Simulation summary

We ran GGA-PBE on Rb₃NbTe₄ in I-42m, #121 and found that its density is 3.112 g/cm³, its mean distance to the nearest neighbour is 3.006 Å, its lattice constant a is 7.866 Å, its lattice constant c is 14.83 Å and its mean distance from the Te site to its first shell of neighbours is 2.621 Å.
When Ga₄TeSeS₂ in P3m1, #156 ((0001) biaxial strain, ε = -2.4%) is calculated with r²SCAN+D3(BJ), the calculated band gap is 0.54 eV.
When MgCu₂O₄ in I4₁/a, #88 is calculated with revPBE+D3(BJ), the mean electron mass is 2.43 m_e.
We ran SevenNet-l3i5 (machine-learned potential) on CoNiB2 in Amm2 and found that its volume is 7.9 Å³/atom.
We ran GGA-PBEsol on ScRe₅Sn₂C₂ in I4/mmm, #139 (remark: without LO-TO splitting) and found that its top optical phonon is 781 cm-1.
When BaAl₂HfO₆ in R32, #155 is calculated with GGA-PBEsol, the hole mass (harmonic mean over directions) is 1.056 m_e.
When a sheet of TiPt2S2Se4 (+2% uniaxial strain along a shortest lattice vector, other dimensions held) is calculated with SCAN, the calculated band gap is 1.03 eV.
We ran WC on MnFe₃Ni₃Co in Pmm2, #25 (pressure: 9 GPa) and found that its net moment is 1.66 μB/atom.
We ran r²SCAN+D3(BJ) on W3NbS4Te4 in Pm and found that its density of states within about 0.4 eV of the Fermi level is 0.322 states/eV per atom.
When Hg₄SiS₆ in Cc, #9 is calculated with GGA-PBEsol (remark: doubtful), the lattice constant a is 12.37 Å and the lattice constant c is 12.35 Å. As measured, it has a = 12.302, b = 7.103, c = 12.279 Å (powder, on the paper's own axes).
We ran GGA-PBEsol on NbMo₂ in P-3m1, #164 and found that its density of states within about 0.2 eV of the Fermi level is 0.545 states/eV per atom.
We ran PBE+D3(BJ) on MoSeS in P-6m2 (+1.5% biaxial strain in the (0001) plane) and found that its hole mass (harmonic mean over directions) is 0.761 m_e, its energy relative to the unstrained cell is 5.977 meV/atom and its mean in-plane stress, positive in tension is 3.556 GPa.